Calculated properties

PBEsol run on Zr4Rh4SbAs3 (P-43m), -0.75% uniaxial strain along [001] finished: cell volume per atom = 18.8 Å3/atom
rVV10 run on C15H26O3S (P1), at 1.5 GPa finished: cell volume per atom = 7.3 Å3/atom [lab value: C15H26O3S (P1) at ambient pressure: volume 8.56 Å³/atom (293 K, diffraction)]
PBEsol run on Hf3Au5 (P4/mmm) finished: cell volume per atom = 18.1 Å3/atom
PBEsol run on Zr2MnRh (Cmmm) finished: cell volume per atom = 16.4 Å3/atom
MACE-MPA-0 (machine-learned potential) run on Mg3WO6 (R3) finished: cell volume per atom = 11.1 Å3/atom
PET-OMat-S (machine-learned potential) run on MgTi3Ru4 (R-3m), under biaxial strain of +1% in the (0001) plane finished: cell volume per atom = 14.8 Å3/atom
CHGNet 0.3.0 (machine-learned potential) run on CuAuBi2Te6 (Cm), +0.8% uniaxial strain along [001] (remark: doubtful: it relaxed to a cell whose proportions differ from the given one's by over 8%) finished: cell volume per atom = 32.7 Å3/atom
r²SCAN+D3(BJ) run on Sn5S6Te4 (P3m1), under biaxial strain of +1.6% in the (0001) plane finished: cell volume per atom = 26.9 Å3/atom